First-principles data

Crystal & Space group & Case & Functional & Result & observed \\
\hline
NaLi2Se2S7 & Imm2 & - & DFT-r2SCAN & density 2.663 g/cm³; mean distance to the nearest neighbour 2.267 Å; lattice constant a 6.838 Å; lattice constant b 10.53 Å; lattice constant c 7.260 Å; mean distance from Se to its nearest neighbour 2.134 Å & - \\
Cu2Ga2Al & P-3m1, trigonal & - & DFT-r2SCAN & density 6.609 g/cm³; mean distance to the nearest neighbour 2.463 Å; lattice constant a 4.139 Å; lattice constant c 4.971 Å; mean distance from the Cu site to its 11 nearest neighbours 2.613 Å & - \\
Zn3Cd3SeTe5 & P3m1, trigonal & - & DFT-r2SCAN & density 5.609 g/cm³; mean distance to the nearest neighbour 2.683 Å; lattice constant a 4.412 Å; lattice constant c 21.96 Å; mean distance from the Zn site to its 4 nearest neighbours 2.661 Å & - \\
Au8Sn & I4/mmm, tetragonal & - & DFT-r2SCAN & density 17.26 g/cm³; mean distance to the nearest neighbour 2.921 Å; lattice constant a 8.811 Å; lattice constant c 4.199 Å; mean distance from the Au site to its 12 nearest neighbours 2.946 Å & - \\
Pb4HgSTe4 & R-3m, rhombohedral & - & DFT-PBEsol & density 8.571 g/cm³; mean distance to the nearest neighbour 3.088 Å; lattice constant a 4.426 Å; lattice constant c 53.87 Å; mean distance from the Hg site to its 6 nearest neighbours 3.039 Å & - \\
La2Se3 & R-3c, rhombohedral & - & DFT-r2SCAN & density 5.075 g/cm³; mean distance to the nearest neighbour 2.985 Å; lattice constant a 7.641 Å; lattice constant c 19.98 Å; mean distance from the Se site to its 4 nearest neighbours 3.022 Å & La2Se3 (I-43d): density = 6.32 g/cm³ \\
InAl2P2N & I-4m2, tetragonal & - & DFT-r2SCAN & density 3.811 g/cm³; mean distance to the nearest neighbour 2.205 Å; lattice constant a 3.732 Å; lattice constant c 15.32 Å; mean distance from the N site to its 4 nearest neighbours 2.038 Å & - \\
FePb2 & I4/mcm, tetragonal & - & DFT-PBEsol & density 12.20 g/cm³; mean distance to the nearest neighbour 2.843 Å; lattice constant a 6.871 Å; lattice constant c 5.425 Å; mean distance from the Pb site to its 15 nearest neighbours 3.321 Å & - \\
Pt2Rh & P-3m1, trigonal & - & DFT-r2SCAN & density 18.45 g/cm³; mean distance to the nearest neighbour 2.722 Å; lattice constant a 2.758 Å; lattice constant c 6.735 Å; mean distance from the Rh site to its 12 nearest neighbours 2.740 Å & - \\
LaSc3N4 & P4/mmm & - & DFT-PBEsol & density 5.220 g/cm³; mean distance to the nearest neighbour 2.203 Å; lattice constant a 3.331 Å; lattice constant c 9.456 Å; mean distance from the La site to its 6 nearest neighbours 2.425 Å & - \\
Ba3ZnCdSb4 & Cm, monoclinic & - & DFT-r2SCAN & density 5.734 g/cm³; mean distance to the nearest neighbour 3.061 Å; lattice constant a 18.01 Å; lattice constant b 4.848 Å; lattice constant c 7.739 Å; β of the conventional cell 112.6 ° & - \\
WCrMo & Fmm2, orthorhombic & - & DFT-r2SCAN & density 12.77 g/cm³; mean distance to the nearest neighbour 2.627 Å; mean distance from Cr to its 14 nearest neighbours 2.821 Å; mean distance from Mo to its 14 nearest neighbours 2.833 Å & - \\
Sc2BrCl5 & P1 & - & r2SCAN+D3(BJ) & density 2.708 g/cm³; mean distance to the nearest neighbour 2.506 Å; lattice constant a 6.366 Å; lattice constant b 6.425 Å; lattice constant c 7.001 Å; mean distance from Br to its 2 nearest neighbours 2.634 Å & - \\
AgZnGaSe3 & Cm & - & DFT-r2SCAN & density 5.493 g/cm³; mean distance to the nearest neighbour 2.446 Å; lattice constant a 13.56 Å; lattice constant b 4.008 Å; lattice constant c 5.928 Å; β of the conventional cell 115.8 ° & - \\
YLuSbTe & C2/m, monoclinic & - & DFT-r2SCAN & density 7.416 g/cm³; mean distance to the nearest neighbour 3.020 Å; lattice constant a 14.38 Å; lattice constant b 4.329 Å; lattice constant c 7.500 Å; β of the conventional cell 100.0 ° & - \\
YScPdPt & Amm2, orthorhombic & - & DFT-r2SCAN & density 8.837 g/cm³; mean distance to the nearest neighbour 2.784 Å; lattice constant a 4.494 Å; lattice constant b 3.610 Å; lattice constant c 10.09 Å; mean distance from the Pt site to its 9 nearest neighbours 2.886 Å & - \\
La5YSnSiC2 & Immm, orthorhombic & - & DFT-r2SCAN & density 5.874 g/cm³; mean distance to the nearest neighbour 2.747 Å; lattice constant a 7.297 Å; lattice constant b 7.335 Å; lattice constant c 10.08 Å; mean distance from Y to its 2 nearest neighbours 2.425 Å & - \\
Hg2SiGePAs3 & P1, triclinic & - & DFT-r2SCAN & density 6.569 g/cm³; mean distance to the nearest neighbour 2.388 Å; lattice constant a 5.862 Å; lattice constant b 5.891 Å; lattice constant c 6.903 Å; mean distance from the Hg site to its 4 nearest neighbours 2.624 Å & - \\
Ra2ZrSnO6 & Fm-3m, cubic & +1% biaxial strain in the (001) plane & DFT-r2SCAN & density 8.325 g/cm³; mean distance to the nearest neighbour 2.278 Å; shortest distance from Ra to its first shell of neighbours 2.982 Å; longest distance from Ra to its first shell of neighbours 3.007 Å; strain normal to the (001) plane -0.668 % & - \\
ZnHfN2 & R-3m, rhombohedral & - & DFT-r2SCAN & density 10.18 g/cm³; mean distance to the nearest neighbour 2.210 Å; lattice constant a 3.200 Å; lattice constant c 15.00 Å; mean distance from the Zn site to its 6 nearest neighbours 2.275 Å & - \\
YRhP & P-62m, hexagonal & - & DFT-r2SCAN & density 7.213 g/cm³; mean distance to the nearest neighbour 2.639 Å; lattice constant a 6.689 Å; lattice constant c 3.971 Å; mean distance from the Rh site to its 12 nearest neighbours 2.872 Å & - \\
Heusler LiPd2Ge & Fm-3m & - & DFT-PBEsol & density 9.039 g/cm³; mean distance to the nearest neighbour 2.594 Å; lattice constant a 5.990 Å; mean distance from the Pd site to its 8 nearest neighbours 2.594 Å & a = 6.008 Å (Heusler L21, 300 K, powder XRD) \\
MoRu2Ag & P4/mmm, tetragonal & - & DFT-PBEsol & density 11.43 g/cm³; mean distance to the nearest neighbour 2.685 Å; lattice constant a 2.733 Å; lattice constant c 7.896 Å; mean distance from the Ru site to its 12 nearest neighbours 2.754 Å & - \\
Ag2CuSn & Imm2, orthorhombic & - & DFT-r2SCAN & density 9.538 g/cm³; mean distance to the nearest neighbour 2.876 Å; lattice constant a 4.193 Å; lattice constant b 4.195 Å; lattice constant c 7.878 Å; mean distance from the Sn site to its 12 nearest neighbours 2.907 Å & - \\